DFT (r2SCAN) predicts that InTi5C4 in R3m has a shear modulus G of 137 GPa and an E of 329 GPa. DFT (r2SCAN) predicts that WC (tungsten carbide) in R-3m has a shear modulus G of 284.3 GPa and an E of 691 GPa. Experimentally, WC (P-6m2) has a shear modulus of 270 GPa (ceramic, typical value) and a Young's modulus of 695 GPa. DFT (PBE) predicts that DyAg2In in Fm-3m has a shear modulus G of 24 GPa and an E of 65 GPa. DFT (r2SCAN) gives SnCuHf in P6_3/mmc a shear modulus G of 64 GPa and an E of 165 GPa. DFT (r2SCAN) predicts that Ti3La2Tl2O10 in C2/m has a shear modulus G of 28 GPa and an E of 73 GPa. r²SCAN+rVV10 predicts that RbCoGe2O6 in P-31m has a shear modulus G of 48 GPa and an E of 123 GPa. r²SCAN+rVV10 gives Na2CoSe2 in Ibam a shear modulus G of 13 GPa and an E of 35 GPa. DFT (r2SCAN) gives scheelite-type hafnium silicate a shear modulus G of 123 GPa and an E of 318 GPa. In experiments on HfSiO4 (I41/amd), the Young's modulus is 297 GPa (powder, nanoindentation). DFT (r2SCAN) predicts that Ti2B2H3 in R-3m has a shear modulus G of 155 GPa and an E of 375 GPa. r²SCAN+rVV10 gives Rb2PtF6 in P-3m1 a shear modulus G of 18 GPa and an E of 46 GPa. DFT (r2SCAN) predicts that ZrGeTe in Pnma has a shear modulus G of 67 GPa and an E of 164 GPa. DFT (r2SCAN) gives Ga3Ni4Co2Ta3 in I4/mmm (no spin) a shear modulus G of 31 GPa and an E of 89 GPa. r²SCAN+U predicts that quadruple perovskite Mn4Cu3CaO12 in Im-3 has a shear modulus G of 132 GPa and an E of 330 GPa. r²SCAN+rVV10 gives ThI2F2 in R-3m a shear modulus G of 15 GPa and an E of 38 GPa. DFT (r2SCAN) gives GaTh3N in Pm-3m a shear modulus G of 47 GPa and an E of 121 GPa. DFT (r2SCAN) gives wurtzite-derived Mg2SbN3 in Cmc2_1 a shear modulus G of 65 GPa and an E of 165 GPa. r²SCAN+rVV10 predicts that HoTiO3Cl in C2/m has a shear modulus G of 46 GPa and an E of 121 GPa. DFT (r2SCAN) predicts that ThGd2Si6 in P6/mmm has a shear modulus G of 33 GPa and an E of 90 GPa. DFT (PBE) gives MgTmLa2 in Fm-3m a shear modulus G of 14 GPa and an E of 36 GPa. DFT (r2SCAN) gives Ta2MgS4 in Pnnm a shear modulus G of 63 GPa and an E of 154 GPa. DFT (r2SCAN) gives GaGd3N in Pm-3m a shear modulus G of 61 GPa and an E of 148 GPa. DFT (r2SCAN) gives MnNi2Si in Pmmn a shear modulus G of 54 GPa and an E of 147 GPa. DFT (r2SCAN) gives ZnCoGe in F-43m a shear modulus G of 39 GPa and an E of 106 GPa. r²SCAN+rVV10 gives CaBe2Ge2-type Pd2SrSb2 a shear modulus G of 20 GPa and an E of 57 GPa. r²SCAN+rVV10 predicts that IrVSi in F-43m has a shear modulus G of 89 GPa and an E of 236 GPa. DFT (PBE) predicts that LaCoGe in P213 has a shear modulus G of 20 GPa and an E of 55 GPa. DFT (r2SCAN) gives VNbB3 in Cmcm a shear modulus G of 231.8 GPa and an E of 550 GPa. r²SCAN+rVV10 gives Cs2Cd3Te4 in Ibam a shear modulus G of 10 GPa and an E of 26 GPa. DFT (r2SCAN) predicts that NiBe2 in Pnma has a shear modulus G of 104 GPa and an E of 260 GPa. r²SCAN+rVV10 predicts that Cs2O2 (cesium peroxide) in Immm has a shear modulus G of 6 GPa and an E of 18 GPa. r²SCAN+U predicts that MnFeO3(OH) in Pc has a shear modulus G of 108 GPa and an E of 272 GPa. r²SCAN+rVV10 gives O1-NiO2 in P-3m1 a shear modulus G of 54 GPa and an E of 135 GPa.